Calculations on Hf2Zr3Rh3 (space group Immm) with SevenNet-0 (machine-learned potential) (remark: doubtful: it relaxed to a cell whose proportions differ from the given one's by over 8%) yield a formation energy from the elements of -0.6 eV per atom.
Calculations on a Ni dopant on an Al site in beta-Mn-type Mo3Al2C (sublattice concentration 1/8) with GGA-PBEsol yield an electronic density of states near the Fermi level (within about 0.4 eV) of 0.614 states/eV per atom.
Calculations on neutral antisite Al on the As sublattice (site 2 of 6) in indium gallium aluminum arsenide InGaAl4As6 (space group P3m1, no. 156) (48-atom host supercell) with LDA yield a calculated HOMO-LUMO energy gap ΔE_HL of 0.000 eV.
Calculations on a Ni dopant on a Pd site in B2 PdCu (sublattice concentration 1/16) with GGA-PBEsol yield a unit cell dimension a of 2.953 Å, a mean distance between the dopant and its 8 nearest neighbours of 2.497 Å and a relative change in volume per atom of -0.909 %.
With r²SCAN+rVV10, we obtain for a Cd dopant on a vanadium site in magnesium vanadium oxide MgV2O4 (space group I41/amd, no. 141) (sublattice concentration 1/8) (remark: doubtful: the smearing may have much effect on the result) a net spin magnetization integrated over the cell of 1.2 μ_B.
Calculations on Ni2CuAl2 (space group R3m) with r²SCAN yield a mean atomic volume of 12 Å3/atom.
With r²SCAN+D3(BJ), we obtain for a neutral Se interstitial in Sn2Pt3S2Se8 (space group P3m1) (45-atom cell) a maximum host-atom displacement of 0.639 Å.
In experiments on LaYbSe3 (Cmcm), a = 4.062, b = 13.094, c = 9.932 Å (on the paper's own axes). Calculations on LaYbSe3 (space group Cmcm) with r²SCAN yield a density ρ of 6.792 g/cm³ and a lattice constant c of 10.00 Å.
Calculations on the (001) surface of hafnium titanium nitride HfTiN2 (space group I41/amd, no. 141) (8.7 Å thick film) with r²SCAN+rVV10 (remark: doubtful: it includes the strain energy of another functional's geometry) yield a specific surface energy of 1.9 J/m².
Calculations on Rb2TiBrCl5 (space group I4mm, no. 107) with HSE yield a density ρ of 2.936 g/cm³, an average nearest-neighbor distance ⟨d_NN⟩ of 2.642 Å, a unit cell dimension a of 7.239 Å, a lattice constant c of 10.28 Å, a ⟨d_NN⟩ for Br of 2.532 Å and a ⟨d_NN⟩ for Cl of 2.335 Å.
Calculations on a Li dopant on a Pd site (site 2 of 2) in WPd3 intermetallic (space group I4/mmm, no. 139) (Li doping level: 16.7%) with PBEsol+DMFT yield a largest paramagnetic-state d-shell local moment at long times of 0.029 μ_B and a largest instantaneous d-shell magnetic moment of 0.819 μ_B.
With GGA-PBEsol, we obtain for the (110) surface of NaSnF2Cl (space group P21/m) (10.0 Å film) an average nearest-neighbor distance ⟨d_NN⟩ of 2.254 Å, a geometric slab thickness excluding atomic radii of 10.61 Å and a minimum distance between any two atoms of 2.058 Å.
Calculations on the (110) surface of MoMn2Al (space group P4/mmm) (6.2 Å film) with r²SCAN (remark: doubtful) yield a net spin moment of 1.5 μ_B/atom.
Calculations on a neutral H vacancy (next to 1 S) in Cs2H2SSe (space group P1) (36-atom cell) with HLE17 (remark: doubtful: differences from other cells or methods may come from unequal k-meshes, smearings or other settings) yield a maximum local spin moment of 0.557 μ_B.
Calculations on the (110) surface of VRh4Pt4 intermetallic (space group I4/mmm, no. 139) (5.8 Å thick film) with GGA-PBEsol yield a specific surface energy of 2.3 J/m².
With r²SCAN, we obtain for a (110) thin film of PdAl2 intermetallic (roughly 15 Å in thickness, outermost Al sites occupied by Si) a calculated band gap of 0.0 eV.
With BEEF-vdW, we obtain for a 2D sheet of platinum nickel oxide Pt3NiO8 a conduction band minimum below the vacuum level of 6.7 eV.
Calculations on a neutral C vacancy in TiCrC2 (space group P63/mmc) (32-atom cell, from the pure elements) with PET-OMat-S (machine-learned potential) yield a formation energy E_f of 0.4 eV.
Calculations on the tungsten cobalt germanide WCoGe (space group Pnma, no. 62) with BLYP yield an electronic density of states near the Fermi level (within about 0.4 eV) of 0.699 states/eV per atom.
With PBEsol+U, we obtain for Pu2O2ICl (space group P4mm, no. 99) a net spin moment of 1.7 μ_B/atom.
With MACE-MPA-0 (machine-learned potential), we obtain for Pt4Au4MgAg7 (space group R3m) a modulus of rigidity (Hill average) of 36.04 GPa, a polycrystalline Young's modulus (Hill) of 98.71 GPa, a maximum zone-centre phonon frequency ω_max of the modelled cell of 222.5 cm^-1, an alloy formation enthalpy from the R-3m parent compounds PtAuAg2 and PtAuMg2 of -26.44 meV per atom, a Hill-averaged Poisson ratio of 0.369 and a longitudinal wave speed c_L in a polycrystal of 3.492 km s⁻¹.
With HSE, we obtain for Al2SiTe(110) (space group I-42d, no. 122) (6.3 Å thick film) a calculated E_g (direct) of 0.492 eV.
With LDA, we obtain for CuGeAsTe (space group R3m, no. 160) an electronic density of states near the Fermi level (within about 0.4 eV) of 0.294 states/eV per atom.
With LDA, we obtain for a Fe dopant on a Cu site in stannite copper cadmium tin sulfide (sublattice concentration 1/8) a net spin magnetization integrated over the cell of 3.075 μ_B and a maximum local spin moment of 2.732 μ_B.
With r²SCAN, we obtain for the (010) surface of ZrCuGa (space group Pnma) (4.1 Å film) a calculated band gap of 0.0 eV.
Calculations on Co4Cu intermetallic (space group R-3m, no. 166) with r²SCAN yield a stiffness matrix element C13 of 99.93 GPa, a stiffness matrix element C33 of 371.4 GPa, a stiffness matrix element C44 of 76.27 GPa, a maximum local spin moment of 1.903 μ_B, a Hill-averaged Poisson ratio of 0.297 and a longitudinal wave speed c_L in a polycrystal of 5.993 km s⁻¹.
With GGA-PBEsol, we obtain for a Pd dopant on a Fe site in L12 Fe3Ga (sublattice concentration 1/24) a ΔE_sub of 0.0 eV.
Calculations on Rb2In2As2O(010) (space group C2/m, no. 12) (6.4 Å thick film) with GGA-PBEsol yield a specific surface energy of 0.5 J/m².
Calculations on Mg7CdRh4 (space group C2) (middle pair) with LDA (remark: doubtful: it includes the strain energy of another functional's geometry) yield an energy of the pair relative to the two isolated defects of 0.021 eV.
Calculations on Ag2CdGeSeTe3 (space group Cm) with SevenNet-0 (machine-learned potential) yield a softest optical mode frequency at q = 0 (negative if unstable) of 28.38 cm^-1.
With r²SCAN+D3(BJ), we obtain for the (110) surface of Ti3CuZn2 (space group P4/mmm) (7.8 Å film) a specific surface energy of 2.3 J/m².
Calculations on the (010) surface of YNiGa intermetallic (space group Pnma, no. 62) (4.2 Å thick film) with HSE12 yield a vacuum work function of 2.8 eV.